DFT results

At the TASK level, ZrSnO4 (Cmmm) shows a calculated bandgap of 3.63 eV.
At the DFT-r2SCAN level, BaCu (P6_3/mmc) shows a calculated bandgap of 0.00 eV.
According to r²SCAN+rVV10, AlGeAs (Imm2) has a calculated bandgap of 0.95 eV.
At the DFT-HSE06 level, Ag2GeTe3 (Cmc2_1) shows a calculated bandgap of 0.70 eV. In experiments on Ag2GeTe3 (phase not stated), the band gap is 0.25 eV (thermal gap, transport).
At the DFT-r2SCAN level, Li3MgCu2Si2 (P-4m2) shows a calculated bandgap of 0.00 eV.
At the DFT-r2SCAN level, Ta3Ge (Pnma) shows a calculated bandgap of 0.00 eV. In experiments on Ta3Ge (A15 (Cr3Si type), Pm-3n), the band gap is 0 eV (a metal, no gap).
According to DFT-r2SCAN, Mn3Co2Ni (P-3m1) has a calculated bandgap of 0.00 eV.
At the DFT-HSE06 level, RuIr2ZnGa2Ge2 (Pnn2) shows a calculated bandgap of 0.32 eV.
According to DFT-HSE06, Mg3As2I12 (P2/m) has a calculated bandgap of 2.75 eV.
At the r²SCAN+U level, HfV3O8 (Pca21) shows a calculated bandgap of 0.59 eV.
At the DFT-HSE06 level, Cs2Hf6O13 (C2/m) shows a calculated bandgap of 5.99 eV.
According to DFT-r2SCAN, LuAG garnet has a calculated bandgap of 5.29 eV. As measured, it has a band gap of 7.0 eV (garnet).
At the DD-r²SCANH with spin-orbit coupling level, CdGa4ON4 (R3m) shows a calculated bandgap of 2.60 eV.
At the DFT-r2SCAN level, Zn2TaN3 (Imm2) shows a calculated bandgap of 2.44 eV. Measurements on Zn2TaN3 (alloy, P63mc) find a band gap of 2.4 eV (film, UV-Vis absorption).
According to DFT-HSE06, Ga4Ge2As4H5BrCl4 (P3m1) has a calculated bandgap of 1.37 eV.
At the r²SCAN+U level, Mg2CrTi2O8 (P2_1/c) shows a calculated bandgap of 0.26 eV.